Simulation summary

Crystal	Space group	Case	experiment	Functional	Result
InVO4	Cmcm	on the r2SCAN structure	-	DD-r²SCANH with spin-orbit coupling	calculated band gap 5.9 eV
Mg3(BO3)2	Pnnm	-	static permittivity = 7.2 (ceramic, at 16 GHz)	r²SCAN	static dielectric constant κ 7
elpasolite cesium silver indium chloride	-	-	-	HSE06+D3	ΔHf -1.7 eV/atom
B1 lithium hydride	-	-	shear modulus = 35.6 GPa (powder, ultrasonic pulse-echo), Young's modulus = 77.6 GPa (polycrystal, 298 K, 7Li isotope, ultrasound), Poisson's ratio = 0.089 (powder, ultrasonic pulse-echo), C11 = 66.8 GPa (single crystal, 298 K, 7Li isotope, adiabatic), C12 = 15 GPa (single crystal, 298 K, natural Li isotopes, adiabatic)	AM05	G_iso 43.3 GPa; Young's modulus (isotropic average) 92.0 GPa; isotropic Poisson ratio ν 0.0619; C11 86.1 GPa; C12 9.5 GPa; C13 9.5 GPa